Benchmark for Na3PaF8 (I4/mmm)

Lattice constant c: calculated: GGA-PBEsol 10.87 Å; r²SCAN 10.82 Å | measured: 10.89 Å (tetragonal); 10.848 Å (100 K, diffraction); 10.97 Å
Lattice constant a: calculated: r²SCAN 5.422 Å; GGA-PBEsol 5.452 Å | measured: 5.487 Å (tetragonal); 5.441 Å (100 K, diffraction); 5.493 Å (diffraction)
Volume: calculated: SevenNet-l3i5 (machine-learned potential) 14.02 Å³/atom; r2SCAN+rVV10 12.99 Å³/atom; GGA-PBEsol 13.47 Å³/atom; the RPA on the volume (on PBEsol's orbitals) 13.35 Å³/atom; r²SCAN 13.25 Å³/atom | measured: 13.79 Å³/atom (diffraction); 13.38 Å³/atom (100 K, diffraction)